Simulation summary

antifluorite Mg2Sn (Fm-3m), at p = 2 GPa by DFT (PBE) (remark: without LO-TO splitting) → highest-frequency Γ mode without LO–TO splitting 223 1/cm; vs lab value: Mg2Sn (antifluorite, Fm-3m) at ambient pressure: highest zone-centre phonon 221 cm⁻¹ (ceramic, 300 K, Raman spectroscopy)
Sn7C (P-43m), -1.5% (001) biaxial strain by PET-OMat-S (machine-learned potential) (remark: without LO-TO splitting) → highest-frequency Γ mode without LO–TO splitting 410 1/cm
BiCrO3 (R32), uniaxially strained by -2% along [0001] by DFT (PBEsol) (remark: without LO-TO splitting) → highest-frequency Γ mode without LO–TO splitting 607 1/cm
RbAg3O2 (P-3m1) by MACE-MPA-0 (machine-learned potential) (remark: without LO-TO splitting) → highest-frequency Γ mode without LO–TO splitting 501 1/cm
calcite-type AlBO3 by DFT (r2SCAN) (remark: without LO-TO splitting) → highest-frequency Γ mode without LO–TO splitting 1253 1/cm
In2GaAlO6 (P-6m2) by DFT (PBEsol) (remark: without LO-TO splitting) → highest-frequency Γ mode without LO–TO splitting 717 1/cm
3C-AlN, uniaxially strained by -0.75% along [111] by DFT (PBE) (remark: without LO-TO splitting) → highest-frequency Γ mode without LO–TO splitting 652 1/cm; vs lab value: AlN (F-43m): highest zone-centre phonon 646 cm⁻¹ (film, infrared spectroscopic ellipsometry)
Ga5Al3S8 (P3m1) by PET-OMat-S+D3(BJ) (machine-learned potential) (remark: without LO-TO splitting) → highest-frequency Γ mode without LO–TO splitting 456 1/cm
IrCo3Si4 (R3) by GFN1-xTB (tight binding) (remark: without LO-TO splitting) → highest-frequency Γ mode without LO–TO splitting 388 1/cm
Ta2S5 (Cmmm) by MACE-MPA-0 (machine-learned potential) (remark: without LO-TO splitting) → highest-frequency Γ mode without LO–TO splitting 362 1/cm
L10 NiCu (P4/mmm), -2.4% (001) biaxial strain by DFT (PBEsol) (remark: without LO-TO splitting) → highest-frequency Γ mode without LO–TO splitting 291 1/cm
CsNaSeO4 (P-3m1) by MACE-MPA-0+D3(BJ) (machine-learned potential) (remark: without LO-TO splitting) → highest-frequency Γ mode without LO–TO splitting 878 1/cm
MgZn3O4 (P3m1), -3% [0001] uniaxial strain, lateral dimensions fixed by DFT (PBE) (remark: without LO-TO splitting) → highest-frequency Γ mode without LO–TO splitting 583 1/cm
ZnSiCS (P3m1) by MACE-MPA-0 (machine-learned potential) (remark: without LO-TO splitting) → highest-frequency Γ mode without LO–TO splitting 516 1/cm
LiCuSi2 (Cmcm) by MACE-MPA-0 (machine-learned potential) (remark: without LO-TO splitting) → highest-frequency Γ mode without LO–TO splitting 446 1/cm
chalcopyrite-type NaPN2, -2.4% (001) biaxial strain, out-of-plane dimension fixed by DFT (PBEsol) (remark: without LO-TO splitting) → highest-frequency Γ mode without LO–TO splitting 1123 1/cm